Calculated properties

## Fe2PtNi (P2/m)
MACE-MPA-0 (machine-learned potential) results
bulk modulus: 200 GPa

## ZnGa₂O₄ spinel
PBE results
bulk modulus: 168 GPa
observed: bulk modulus = 233 GPa (spinel)

## RuO₂ (Pa-3, no. 205)
r2SCAN results
bulk modulus: 312 GPa
observed: bulk modulus = 399 GPa (cubic Pa-3)

## Sc2CaSnO6 (R3)
MACE-MPA-0 (machine-learned potential) results
bulk modulus: 146 GPa

## α-Fe
PBEsol results
bulk modulus: 229 GPa
observed: bulk modulus = 165 GPa

## Si-II
PBEsol results
bulk modulus: 116 GPa
observed: Si (Fd-3m): bulk modulus = 98 GPa (isothermal)

## ordered CuBr₀.₅I₀.₅ (Pmc2₁, no. 26), in the Cu₂ClI lattice
SevenNet-l3i5 (machine-learned potential) results
bulk modulus: 59 GPa

## ordered Cd₀.₇₅Zn₀.₂₅Se₀.₂₅Te₀.₇₅ (R3m, no. 160)
PET-MAD-S 1.6 (machine-learned potential) results
bulk modulus: 41 GPa

## Ba₂MnFeO₆ (P4/mmm, no. 123)
PET-OMat-S (machine-learned potential) results
bulk modulus: 114 GPa

## MgTe (Fm-3m, no. 225), NaCl-type starting structure
LDA results
bulk modulus: 53 GPa

## WTiO₄ (Cmmm, no. 65)
PBE results
bulk modulus: 238 GPa

## half-Heusler ScAuSn
PET-OMAD-S (machine-learned potential) results
bulk modulus: 94 GPa

## SnO₂ (Fd-3m, no. 227)
rigid-ion Morse (force field) results
bulk modulus: 76 GPa
observed: SnO2 (cassiterite, P42/mnm): bulk modulus = 200 GPa (isothermal)

## CsSrBr3 (Pm-3m), on the lattice of CsCaBr3
CHGNet 0.3.0 (machine-learned potential) results
bulk modulus: 32 GPa

## BeTeO₄ (I-4, no. 82)
MACE-MPA-0 (machine-learned potential) results
bulk modulus: 27 GPa

## TiZr₂TaSe₈ (C2/m, no. 12)
GFN1-xTB (tight binding) results
remark: doubtful: it relaxed to a cell whose proportions differ from the given one's by over 8%
bulk modulus: 44 GPa

## InP (P6₃/mmc, no. 194)
SevenNet-l3i5 (machine-learned potential) results
bulk modulus: 68 GPa
observed: InP (F-43m): bulk modulus = 72.7 GPa

## Ge₃C (P-4m2, no. 115)
vdW-DF results
bulk modulus: 73 GPa

## Mg₂Lu (P6₃/mmc, no. 194)
MACE-MPA-0 (machine-learned potential) results
bulk modulus: 44 GPa

## CuAu-ordered CuInTe₂ (P-4m2, no. 115), at 2 GPa
LDA results
bulk modulus: 64 GPa
observed: CuInTe2 (I-42d) at ambient pressure: bulk modulus = 36 GPa

## CuAu-I Ga₀.₅Al₀.₅As
PBEsol results
bulk modulus: 71 GPa

## RuCo₂Al (Fm-3m, no. 225)
PBEsol results
bulk modulus: 217 GPa

## Sr₂HfPbO₆ (Fm-3m, no. 225)
SevenNet-0 (machine-learned potential) results
bulk modulus: 134 GPa

## ordered HfS₁.₂₅Te₀.₇₅ (Cm, no. 8)
PET-OMat-S (machine-learned potential) results
bulk modulus: 38 GPa

## ordered AlP₀.₅As₀.₅ (Cm, no. 8)
PBE results
bulk modulus: 75 GPa

## Ir₂TlSn₂ (P-3m1, no. 164)
PET-OMat-S (machine-learned potential) results
bulk modulus: 114 GPa

## Ir₃Pt (Pm-3m, no. 221)
PBEsol results
bulk modulus: 361 GPa

## Ge
PBE results
bulk modulus: 60 GPa
observed: bulk modulus = 77.2 GPa

## Sc3BSn (Pm-3m)
PBE results
bulk modulus: 83 GPa

## Ba₄Zr₃SnO₁₂ (P4/mmm, no. 123)
MACE-MPA-0 (machine-learned potential) results
bulk modulus: 144 GPa

## ScGe2SbS5 (P3m1)
LDA results
bulk modulus: 57 GPa

## 4H-ZnS, P63mc (form 2) before relaxation
MACE-MPA-0 (machine-learned potential) results
bulk modulus: 70 GPa
observed: ZnS (F-43m): bulk modulus = 77.1 GPa